Calculated properties

Task: estimate the r2SCAN+rVV10 result for Rb2MgNp2Se6 in C2/m.
Answer: largest sphere-integrated spin magnetisation 3.05 μB

Q: What does r2SCAN+U+rVV10 give for MgCoCl4 in P2/m?
A: The largest sphere-integrated spin magnetisation is 2.68 μB.

Q: What does r2SCAN+U+rVV10 give for Rb2PbMnI6 in R-3?
A: The largest sphere-integrated spin magnetisation is 4.61 μB.

Q: What does r2SCAN+rVV10 give for Fe2RhSe4 in C2/m?
A: The largest sphere-integrated spin magnetisation is 2.98 μB.

Q: What does r2SCAN+rVV10 give for RbCmSe4 in P4/nbm?
A: The largest sphere-integrated spin magnetisation is 6.80 μB.

Q: What does r2SCAN+rVV10 give for NaCl-type plutonium bismuthide?
A: The largest sphere-integrated spin magnetisation is 5.05 μB.
Experiment gives it an ordered moment of 0.5 μB (for Pu).

Q: What does r2SCAN+rVV10 give for K3ScPu2S6 in C2/m?
A: The largest sphere-integrated spin magnetisation is 4.71 μB.

Q: What does r2SCAN+U give for Bi2MgMnO6 in R3?
A: The largest sphere-integrated spin magnetisation is 2.59 μB.

Q: What does r2SCAN give for YbNi4B in P6/mmm?
A: The largest sphere-integrated spin magnetisation is 0.49 μB.

Task: estimate the r2SCAN result for Ta2VMn3 in P63/mmc.
Answer: largest sphere-integrated spin magnetisation 2.42 μB and energy of the lowest competing magnetic order relative to the lowest altermagnetic order -95 meV per magnetic atom

Task: estimate the r2SCAN result for UVB4 in Pbam.
Answer: largest sphere-integrated spin magnetisation 1.45 μB and energy of the lowest competing magnetic order relative to the lowest altermagnetic order -111 meV per magnetic atom

Q: What does r2SCAN give for cobalt monosilicide (CoSi) in Pnma?
A: The largest sphere-integrated spin magnetisation is 0.71 μB and the energy of the lowest competing magnetic order relative to the lowest altermagnetic order is -34 meV per magnetic atom.

Task: estimate the r2SCAN+U+rVV10 result for RbMgMnCl5 in C2/c.
Answer: largest sphere-integrated spin magnetisation 4.34 μB

Task: estimate the r2SCAN+U result for YCu3(OH)6Cl3 in P-3m1.
Answer: largest sphere-integrated spin magnetisation 0.73 μB

Q: What does r2SCAN+U give for Cs4Fe2O5 in C2/c?
A: The largest sphere-integrated spin magnetisation is 3.61 μB and the energy of the lowest competing magnetic order relative to the lowest altermagnetic order is -78 meV per magnetic atom.

Task: estimate the r2SCAN+U result for potassium strontium hexanitrocuprate(II) (K2SrCu(NO2)6) in Fmmm.
Answer: largest sphere-integrated spin magnetisation 0.57 μB